DFT results

| Crystal | Symmetry | System | Theory | Result | experimental value |
|---|---|---|---|---|---|
| NiBaSb | P2₁3, #198 | - | MS0 | electronic DOS in a window of about ±0.4 eV centered on the Fermi energy 0.604 states/eV per atom | - |
| CrIr7 | Fm-3m | Pd substituting for Ir (next to 12 Ir), 1 in 28 | HSE | electronic DOS in a window of about ±0.4 eV centered on the Fermi energy 0.605 states/eV per atom; spin polarization around the Fermi energy 17.79 %; maximum local spin moment 3.099 Bohr magnetons | - |
| Ni₃Pt₂Fe₂ | I4/mmm, #139 | Pb atom occupying a Pt lattice site (Pb_Pt), site fraction 1/10 | r²SCAN | electronic DOS in a window of about ±0.4 eV centered on the Fermi energy 0.918 states/eV per atom; spin polarization around the Fermi energy -64.50 %; total magnetization of the cell 43.87 Bohr magnetons; maximum local spin moment 3.144 Bohr magnetons | - |
| Zn12In | I4/mmm | Ga substituting for Zn (site 3 of 3), 8.33% Ga | BLYP | electronic DOS in a window of about ±0.4 eV centered on the Fermi energy 0.310 states/eV per atom | - |
| Ti₂SiAs₃ | P4̄m2, #115 | Hf atom occupying a Ti lattice site (Hf_Ti), site fraction 1/8 | mBEEF | electronic DOS in a window of about ±0.4 eV centered on the Fermi energy 0.320 states/eV per atom | - |
| MoNb₂Zr₃N₆ | P6̄m2, #187 | O atom occupying a N lattice site (O_N) (site 2 of 3), dopant: O, 4.17% | GGA-PBEsol | electronic DOS in a window of about ±0.4 eV centered on the Fermi energy 0.427 states/eV per atom | - |
| In₅S₇ | C2/m, #12 | Br atom occupying a S lattice site (Br_S) (site 3 of 4), site fraction 1/21 | MS1 | electronic DOS in a window of about ±0.4 eV centered on the Fermi energy 0.176 states/eV per atom | - |
| Sn₂AuPd₈ | C2/m, #12 | - | HSEsol | electronic DOS in a window of about ±0.4 eV centered on the Fermi energy 0.299 states/eV per atom | - |
| YZn12 | C2/m | Ga substituting for Zn (site 3 of 3), 1 in 24 | DFT-LDA | electronic DOS in a window of about ±0.4 eV centered on the Fermi energy 0.217 states/eV per atom | - |
| ordered Hf₀.₁₂₅Ti₀.₈₇₅N | C2/m, #12 | O atom occupying a N lattice site (O_N) (site 2 of 4), dopant: O, 6.25% | GGA-PBEsol | electronic DOS in a window of about ±0.4 eV centered on the Fermi energy 0.403 states/eV per atom | - |
| Cu2ZnO4 | R3m | neutral O vacancy (site 2 of 4), 28-atom cell | HISS | electronic DOS in a window of about ±0.4 eV centered on the Fermi energy 0.240 states/eV per atom | - |
| Fe₂MoV₅ | I4/mmm, #139 | W atom occupying a Mo lattice site (W_Mo), site fraction 1/4 | HSE | electronic DOS in a window of about ±0.4 eV centered on the Fermi energy 0.407 states/eV per atom | - |
| GaLa₃O | P4/mmm, #123 | neutral Ga vacancy (V_Ga), supercell of 25 atoms | DFT-LDA | electronic DOS in a window of about ±0.4 eV centered on the Fermi energy 0.858 states/eV per atom | - |
| CoIrGe₄ | P4/mmm, #123 | Pt atom occupying an Ir lattice site (Pt_Ir), site fraction 1/4 | r²SCAN+SOC | electronic DOS in a window of about ±0.4 eV centered on the Fermi energy 0.358 states/eV per atom | - |
| Fe₂Sr₂OS₂F₂ | I4/mmm, #139 | - | GGA-PBEsol | electronic DOS in a window of about ±0.4 eV centered on the Fermi energy 0.494 states/eV per atom; spin polarization around the Fermi energy -21.95 %; maximum local spin moment 2.781 Bohr magnetons | ordered moment 3.3 μB (for Fe, give or take 0.1, taking the structure to be a non-collinear two-k one, at 12 to 20 K, by neutron diffraction, on a powder) |
| Pt3Cu5 | Cmmm | Li substituting for Cu (site 1 of 3), 1 in 20 | GGA-PBEsol | electronic DOS in a window of about ±0.4 eV centered on the Fermi energy 0.711 states/eV per atom | - |